Calculated properties

- sudburyite (PdSb) (space group P63/mmc): r2SCAN phonon-limited basal-plane resistivity at room temperature 14.09 μΩ-cm, ρ_ph(300 K) along c 15.78 μΩ-cm, electron-phonon coupling strength λ 0.531, conduction-electron mean free path at room temperature 7.595 nm
- FeB-type TiSi (space group Pnma, No. 62): PET-OMAD-S (machine-learned potential) incompressibility 145 GPa
- InGaN2 (space group R3m), +1.2% uniaxial strain along [0001]: HSE06@PBE calculated energy gap 1.1 eV [measured: In0.5Ga0.5N (alloy, wurtzite, P63mc): band gap 1.75 eV (film, 295 K, optical absorption)]
- TiSiC2 (space group R3m, No. 160), under uniaxial strain of +1% in the [1-100] direction: PBEsol average Poisson strain -0.236 %
- RuB2-type OsB2, under biaxial strain of +1.2% in the (010) plane: PBE electronic density of states near the Fermi level (within about 0.2 eV) 0.218 states/eV per atom, E(ε) − E(0) 5.243 meV/atom, avg. in-plane stress (+ = tension) 7.453 GPa
- Pb4TeSe3 (space group Pm-3m): r2SCAN atomic volume 31 Å^3/atom
- half-Heusler TiIrSb (space group F-43m): r2SCAN atomic volume 19 Å^3/atom
- AlB2-type NbB2 (space group P6/mmm, No. 191), under uniaxial strain of -1% in the [0001] direction: PBEsol ρ(300 K) 8 μΩ-cm [measured: unstrained NbB2 (AlB2 type, P6/mmm): resistivity 32 μΩ cm (298 K)]
- RuCuAg (space group P3m1, No. 156): optB88-vdW formation energy 0.3 eV atom⁻¹
- Ir: LDA VRH Poisson's ratio 0.244, longitudinal sound velocity v_l (polycrystalline) 5.673 km s⁻¹, polycrystalline shear wave velocity 3.301 km s⁻¹, Debye temperature from elastic wave velocities 454.1 K [measured: Poisson's ratio 0.26 (fcc, 298 K, annealed), longitudinal speed of sound 5.444 km/s (298 K, quasi-isotropic), transverse speed of sound 3050 m/s (fcc), Debye temperature 420 K (cubic)]
- HfSiC2 (space group R3m, No. 160): PBEsol lowest optical-branch frequency at the BZ center (negative for an imaginary mode) 123.9 1/cm
- hcp Li: PW91 electronic density of states near the Fermi level (within about 0.4 eV) 0.480 states/eV per atom
- Mo2TiCN2 (space group P-6m2, No. 187): r2SCAN ρ(300 K) 31 μΩ-cm
- carobbiite (KF): PBEsol a 5.309 Å, crystal density 2.578 g/cm³, average nearest-neighbor distance 2.655 Å, mean bond length at the K site for 6-fold coordination 2.655 Å [measured: a = 5.34 Å (298 K, x-ray diffraction), density 2.48 g/cm³ (NaCl type, 293 K)]
- NbTiSiGe (space group Cmm2, No. 35): PBEsol electronic density of states near the Fermi level (within about 0.2 eV) 0.513 states/eV per atom, ⟨v_F⟩ 4.090 10⁵ m/s, shear modulus (VRH average) 67.00 GPa, E_Hill 175.0 GPa, direction-averaged ω_p 4.693 eV, directionally averaged resistivity–mean free path product 13.13 10⁻¹⁶ Ω m²
- inverse perovskite InTi3C: PBEsol electronic density of states near the Fermi level (within about 0.2 eV) 0.675 states/eV per atom, shear modulus (VRH average) 99.89 GPa, E_Hill 247.8 GPa, C11 320.1 GPa, C12 78.52 GPa, C44 87.95 GPa